Calculated properties

compound & space group & system & method & remark & result & lab value \\
\hline
Sr$_{2}$ZrSnO$_{6}$ & P4/mmm & - & PBE & - & lattice constant a 4.156 Å; c 8.242 Å; crystallographic density D$_{x}$ 5.614 g/cm3; mean nearest-neighbour (NN) spacing 2.231 Å; minimum first-shell distance around Sn 2.040 Å; longest Sn–neighbour distance in the first coordination sphere 2.078 Å & - \\
HfTiO$_{2}$S$_{2}$ & Cmmm & under an applied pressure of 12 GPa & PBEsol & - & lattice constant a 6.529 Å; b 8.462 Å; c 3.074 Å; crystallographic density D$_{x}$ 6.306 g/cm3; mean nearest-neighbour (NN) spacing 2.103 Å; minimum first-shell distance around O 1.954 Å & - \\
LiNiVF$_{6}$ & P4$_{2}$nm & - & PBE+U & - & lattice constant a 4.703 Å; c 9.260 Å & - \\
Mg$_{3}$Al$_{2}$N$_{4}$ & C2/c & - & PBE & - & lattice constant a 9.996 Å; b 7.261 Å; c 5.482 Å; crystallographic density D$_{x}$ 3.053 g/cm3; mean nearest-neighbour (NN) spacing 1.985 Å; angle between the a and c axes of the conventional cell 90.32 degrees & Mg3Al2N4 (hexagonal): density = 3.05 g/cm³ \\
AlB$_{3}$N$_{4}$ & Imm2 & under an applied pressure of 3 GPa & r²SCAN+D3(BJ) & - & lattice constant a 2.613 Å; b 25.69 Å; c 4.466 Å; crystallographic density D$_{x}$ 2.557 g/cm3; mean nearest-neighbour (NN) spacing 1.492 Å; minimum first-shell distance around B 1.396 Å & - \\
CaTlScN$_{2}$ & R3m & - & PBEsol & - & lattice constant a 3.403 Å; c 23.32 Å; crystallographic density D$_{x}$ 6.760 g/cm3; mean nearest-neighbour (NN) spacing 2.259 Å & - \\
HgCdSeTe & Pmm2 & (010)-plane biaxial strain: -3% & r2SCAN & - & lattice constant a 4.378 Å; b 4.654 Å; c 6.141 Å; crystallographic density D$_{x}$ 6.896 g/cm3; mean nearest-neighbour (NN) spacing 2.704 Å; minimum first-shell distance around Cd 2.670 Å & - \\
TaMo$_{3}$S$_{6}$Se$_{2}$ & Pm & (001)-plane biaxial strain: +2% & PBE+D3(BJ) & - & lattice constant a 5.686 Å; b 3.284 Å; c 12.12 Å; crystallographic density D$_{x}$ 6.008 g/cm3; mean nearest-neighbour (NN) spacing 2.446 Å; minimum first-shell distance around S 2.415 Å & - \\
La$_{2}$ScV & Pmm2 & - & LDA & doubtful & lattice constant a 3.429 Å & - \\
Cs2BaZrS4 & P-3m1 & - & PBE & - & lattice constant a 4.124 Å; c 17.06 Å; crystallographic density D$_{x}$ 4.114 g/cm3; mean nearest-neighbour (NN) spacing 2.999 Å; minimum first-shell distance around Zr 2.705 Å; longest Zr–neighbour distance in the first coordination sphere 2.705 Å & - \\
14H-silicon carbide & P3m1 & +1.6% uniaxial strain parallel to [1$\bar{1}$00] & r2SCAN & - & lattice constant a 3.113 Å; c 35.19 Å; crystallographic density D$_{x}$ 3.187 g/cm3; mean nearest-neighbour (NN) spacing 1.889 Å; minimum first-shell distance around C 1.888 Å; longest C–neighbour distance in the first coordination sphere 1.904 Å & unstrained SiC (6H, P63mc): density = 3.21 g/cm³ (calculated from cell, X-ray); unstrained SiC (P3m1): a = 3.08, c = 35.277 Å (diffraction) \\
MoP (molybdenum phosphide) & P$\bar{6}$m2 & -0.8% uniaxial strain parallel to [0001] & PBEsol & - & lattice constant a 3.217 Å; c 3.147 Å; crystallographic density D$_{x}$ 7.470 g/cm3; mean nearest-neighbour (NN) spacing 2.434 Å; minimum first-shell distance around P 2.434 Å; longest P–neighbour distance in the first coordination sphere 2.434 Å & unstrained MoP (P-6m2): density = 7.2 g/cm³ (X-ray); unstrained MoP (WC type, hexagonal, P-6m2): a = 3.23, c = 3.207 Å \\
ordered In$_{0.75}$Ga$_{0.25}$Bi & Pmm2 & - & PBEsol & - & lattice constant a 4.853 Å; b 9.671 Å; c 4.827 Å; crystallographic density D$_{x}$ 9.164 g/cm3; mean nearest-neighbour (NN) spacing 3.066 Å; minimum first-shell distance around Bi 3.031 Å & - \\
ErNiPb & Pnma & - & PBE & - & lattice constant a 7.112 Å; b 4.529 Å; c 7.802 Å & - \\
ordered GeS$_{0.5}$Te$_{0.5}$ & R3m & - & PBEsol & - & lattice constant a 3.970 Å; c 19.70 Å; crystallographic density D$_{x}$ 5.650 g/cm3; mean nearest-neighbour (NN) spacing 2.705 Å; minimum first-shell distance around Ge 2.601 Å; longest Ge–neighbour distance in the first coordination sphere 2.856 Å & - \\
Ba$_{3}$ZrRu$_{2}$O$_{9}$ & P6$_{3}$/mmc & (0001)-plane biaxial strain: -2.4% & PBEsol & - & lattice constant a 5.621 Å; c 14.49 Å; crystallographic density D$_{x}$ 7.112 g/cm3; mean nearest-neighbour (NN) spacing 2.146 Å; minimum first-shell distance around O 1.965 Å; longest O–neighbour distance in the first coordination sphere 2.060 Å & unstrained Ba3ZrRu2O9 (P63/mmc): a = 5.783, c = 14.251 Å (diffraction) \\